First-principles data

* 4H-Ge in P6_3/mmc, (0001)-oriented surface, 20.0-Å-thick slab passivated with hydrogen: HSEsol valence band maximum below the vacuum level 4.70 eV
* PbZnS2 in Cm, (010)-oriented surface, 5.7 Å slab: RPBE (remark: doubtful: the cells may differ in a second way, such as a distortion that only some of them made, so their differences needn't come from the stated change) valence band maximum below the vacuum level 4.99 eV
* LuTlAsCl in R3m, free-standing 2D crystal, layer count 4: PBE+D3(BJ) (remark: doubtful) valence band maximum below the vacuum level 4.99 eV
* TlInS2-II in R-3m, (11-20) surface, 7.7 Å film: DFT-LDA valence band maximum below the vacuum level 5.66 eV
* Bi2NbVO8 in I-4m2, (100)-oriented surface, 11.1 Å slab: DFT (PBEsol) valence band maximum below the vacuum level 7.23 eV
* Ga3P2Sb in P3m1, (11-20)-oriented surface, 4.0 Å slab: DFT (PBE) valence band maximum below the vacuum level 5.28 eV
* wurtzite ZnO in P6_3mc, (10-10)-oriented surface, 11.2 Å slab: DFT (PBEsol) valence band maximum below the vacuum level 5.86 eV [measured: ionisation energy 7.82 eV ((10-10) face)]
* AlN, neutral N on the Al site in a sheet, calculated in a cell of 32 atoms: HSE03 (remark: doubtful: differences from other cells or methods may come from unequal k-meshes, smearings or other settings) valence band maximum below the vacuum level 2.94 eV
* ZrTiO4 in P2/c, (001)-oriented surface, 7.7 Å slab: DFT (PBE) valence band maximum below the vacuum level 6.20 eV
* rock-salt KCl in Fm-3m, (001)-oriented surface, 12.5 Å slab: hybrid DFT (HSE06) valence band maximum below the vacuum level 7.22 eV [measured: KCl (Fm-3m): ionisation energy 8.72 eV (photoelectric threshold)]
* Ga2PAs in P3m1, (11-20) surface, 7.8 Å film: HSE06@PBE valence band maximum below the vacuum level 5.72 eV
* MoSSe in Cm, free-standing 2D crystal, layer count 2: PBE+D3(BJ) (remark: doubtful) valence band maximum below the vacuum level 4.97 eV
* wurtzite AlAs in P6_3mc, (11-20)-oriented surface, 16.2 Å slab: DFT (PBE) valence band maximum below the vacuum level 5.31 eV [measured: AlAs (F-43m): ionisation energy 6 eV]
* cubic Cs3AlF6 in Fm-3m, (110)-oriented surface, 9.8 Å slab: PBE0@PBE valence band maximum below the vacuum level 8.76 eV
* LaYSc2O6 in Cm, (010)-oriented surface, 3.5 Å slab: TPSS valence band maximum below the vacuum level 5.17 eV
* BiSbTe3 in R3m, free-standing 2D crystal, thickness 1 layer: PBEsol+D3(BJ) valence band maximum below the vacuum level 5.15 eV